First-principles data

Task: estimate the MS2 result for CuPt-ordered AlGaAs₂ (112̄0) (8.0 Å thick film).
Answer: E_vac − E_VBM 5.4 eV

Task: estimate the HSEsol result for rutile TiO₂ (001) (P4₂/mnm) (8.9 Å thick film).
Answer: E_vac − E_VBM 7.5 eV
When it is measured, the ionisation energy is 7.36 eV (single crystal, (001) face, photoelectron spectroscopy).

Task: estimate the PBE+D3 result for the (11-20) surface of SnGe5 (P3m1) (6.3 Å film, hydrogen-capped).
Answer: E_vac − E_VBM 4.7 eV

Task: estimate the r²SCAN+D3(BJ)-ATM result for a 2D sheet of beta-InSe (thickness 1 layer).
Answer: E_vac − E_VBM 6.2 eV

Q: What does HSE06@PBE give for a 2D sheet of InTe (R3m) (3 monolayers) (remark: doubtful)?
A: The E_vac − E_VBM is 5.0 eV.

Q: What does HSE06@PBE give for GeSiO₄ (100) (P4̄2₁m) (6.5 Å thick film)?
A: The E_vac − E_VBM is 9.8 eV.

Task: estimate the RPBE result for zinc-blende GaAs (110) (12.2 Å thick film).
Answer: E_vac − E_VBM 4.9 eV
Experiment gives it an ionisation energy of 5.5 eV (zinc blende, single crystal, (110) face, cleaved in UHV).

Task: estimate the DFT (PBE) result for the (001) surface of Na2CdSnS4 (I-42m) (16.4 Å film).
Answer: E_vac − E_VBM 6.1 eV